Computed values

Task: estimate the DFT (r2SCAN) result for Pr2Ni7 (R-3m).
Answer: average volume per atom 14.6 Å^3/atom

Q: What does DFT (r2SCAN) give for Ga3IrY3 (Cmcm)?
A: The formation energy from the elements is -0.79 eV per atom.

Task: estimate the hybrid DFT (HSE06) result for CuPt-ordered Ga0.5Al0.5As.
Answer: calculated minimum direct energy gap 1.78 eV

Q: What does Boltzmann equation in the hybrid HSE06 give for Al2Ga4O9 (P-3c1)?
A: The relative coherence contribution to the lattice thermal conductivity at 300 K (HSE06) is 6.44 %, the ratio of κ_L along the most conductive direction to that along the least conductive at 300 K (Boltzmann transport, HSE06) is 1.32, the smallest eigenvalue of κ_lat (HSE06, phonon BTE, T = 300 K) is 10.90 W m-1 K-1, the mean relative phonon linewidth at 300 K (HSE06) is 1.6 % and the mean phonon thermal conductivity at 300 K from Boltzmann transport with the HSE06 hybrid functional is 12.04 W m-1 K-1.

Q: What does Boltzmann equation in r2SCAN+rVV10 give for alpha-GeSe (Pnma)?
A: The wave-like tunneling fraction of the lattice thermal conductivity at 300 K from the Boltzmann transport equation with r2SCAN is 3.00 %, the κ_L,max/κ_L,min (r2SCAN+vdW, 300 K) is 6.38, the smallest eigenvalue of the κ_L tensor at 300 K (r2SCAN-BTE) is 1.41 W m-1 K-1, the r2SCAN+vdW average phonon linewidth-to-frequency ratio at 300 K is 1.0 % and the directionally averaged lattice thermal conductivity κ_L at 300 K from the r2SCAN phonon BTE is 4.69 W m-1 K-1.
Experimentally, it has a thermal conductivity of 2.2 W/(m K) (polycrystal, 300 K).

Q: What does DFT (r2SCAN) give for Zr3MgLa2Ba2O12(010) (P1)?
A: The surface energy σ is 1.28 J m-2.

Q: What does DFT (r2SCAN) give for SnCdSb2 (I-42d)?
A: The formation energy from the elements is -0.09 eV per atom.

Q: What does DFT (r2SCAN) give for orthorhombic Ni3Sb(021) (treated as non-magnetic)?
A: The E_vac − E_F is 4.72 eV.

Q: What does vdW-DF-cx give for Hg8In (C2/m)?
A: The average volume per atom is 24.4 Å^3/atom.

Q: What does DFT (r2SCAN) give for InGeSe (R-3m)?
A: The net magnetization is 0.00 μB per atom.

Q: What does DFT (r2SCAN) give for Al3AgSr2(20-1) (Cm)?
A: The surface energy σ is 0.56 J m-2.

Task: estimate the DFT (r2SCAN) result for Fe21Al2B6 (Fm-3m).
Answer: ρ 7.05 g cm⁻³, signed distance to the hull of all other phases (positive above) 44 meV/atom, atomization energy per atom 5.07 eV per atom and D(E_F) 0.60 per eV per atom